Simulation summary

Hf$_{3}$Zr$_{3}$Ge$_{2}$O$_{16}$ (C2) by GGA-PBEsol (remark: doubtful: it includes the strain energy of another functional's geometry) → enthalpy of formation -3.16 eV/atom
Mo$_{4}$Ag (I4/mmm) by SevenNet-l3i5 (machine-learned potential) → enthalpy of formation 0.26 eV/atom
zincblende ZnS (F$\bar{4}$3m) by GGA-PBE → enthalpy of formation -0.92 eV/atom [measured: formation enthalpy = -206.1 kJ/mol]
Ga7P4As2Sb (Cm) by SevenNet-l3i5 (machine-learned potential) → enthalpy of formation -0.34 eV/atom
MoReSe$_{4}$ (P$\bar{6}$m2) by rev-vdW-DF2 → enthalpy of formation -0.38 eV/atom
PbSnS$_{3}$ (R3m) by GGA-PBE → enthalpy of formation -0.34 eV/atom
NaSrLaTeO$_{6}$ (F$\bar{4}$3m) by SevenNet-0 (machine-learned potential) → enthalpy of formation -2.21 eV/atom
Mo$_{2}$Ti$_{2}$CN (Pm) by MS2 (remark: doubtful: it includes the strain energy of another functional's geometry) → enthalpy of formation -0.71 eV/atom
MgZn$_{2}$Se$_{3}$ (P3m1) by PBEsol+D3 → enthalpy of formation -0.82 eV/atom
Zr$_{3}$GeO$_{8}$ (P2/m) by MACE-MPA-0 (machine-learned potential) → enthalpy of formation -3.01 eV/atom
Cd$_{2}$TeSe (P4mm) by vdW-DF-cx (remark: doubtful: it includes the strain energy of another functional's geometry) → enthalpy of formation -0.33 eV/atom
Ni$_{2}$Cu$_{9}$As$_{3}$ (Amm2) by GGA-PBE → enthalpy of formation 0.01 eV/atom